DFT results

Formula & Space group & Case & Functional & Remark & Result & lab value \\
\hline
arsenopyrite-type RuSbTe & - & (100) surface plane & RPBE & - & adsorption energy of H by RPBE 0.15 eV & - \\
cristobalite-type boron arsenate & - & (100) surface plane & r²SCAN & - & adsorption energy of H2O on a metal or metalloid ion -0.97 eV & - \\
VO(AsO4) & P4/n & - & DD-RSH-CAM with spin-orbit coupling & - & computed band gap 5.1 eV & - \\
monoclinic BGdMgO4 & P21/c & - & r²SCAN & - & energy of formation -3.1 eV per atom & - \\
monoclinic AgO4V & C2/c & - & r2SCAN+U & - & net moment 0.0 μB per atom & - \\
rhombohedral STe2Y2 & R-3m & - & r²SCAN & - & density 4.88 g/cm³; energy above competing phases 145 meV/atom; cohesive energy 4.94 eV/atom & - \\
rhombohedral copper(I) nitrate & R-3c & (01-15) surface plane & r²SCAN & perhaps lowered by a distortion & surface energy 0.4 J/m² & - \\
Ti3O3N2 & Cmcm & - & r²SCAN & - & bulk modulus 198 GPa & - \\
BaPaN2 & P4/nmm & - & r2SCAN+rVV10 & - & density 7.89 g/cm³; energy above competing phases 181 meV/atom; cohesive energy 6.00 eV/atom; states at Fermi level 0.32 per eV per atom & - \\
orthorhombic Cs2GeSe3 & Cmce & - & r2SCAN+rVV10 & - & density 3.75 g/cm³; energy above competing phases 71 meV/atom; cohesive energy 3.29 eV/atom & Cs2GeSe3 (monoclinic): density 4.248 g/cm³ (X-ray density) \\
triclinic nickel nitrate & P-1 & - & r2SCAN+U+rVV10 & - & volume 11 Å³ per atom & Ni(NO3)2 (Pa-3): volume 10.85 Å³/atom (diffraction) \\
trigonal La2Pd17Sr5 & P3m1 & - & r²SCAN & - & bulk modulus 104 GPa & - \\
3R-copper aluminum oxide & - & - & r²SCAN & - & shear modulus 89 GPa; Young's modulus 230 GPa & - \\
orthorhombic cadmium silicon arsenide & Pna21 & start: r²SCAN & G0W0@r2SCAN & - & least direct gap by G0W0 from r2SCAN 1.63 eV; excess of the least direct gap over the band gap by G0W0 from r2SCAN 0.00 eV & CdSiAs2 (I-42d): band gap 1.6 eV \\
cubic Al2Ca3O12Ti3 & Ia-3d & - & GGA-PBEsol & - & net moment 0.0 μB per atom & - \\
orthorhombic B2MoTa & Amm2 & neutral V_B & r²SCAN & - & energy of a vacancy of the most electronegative element 1.44 eV; change of the net moment by a vacancy 0.00 μB & - \\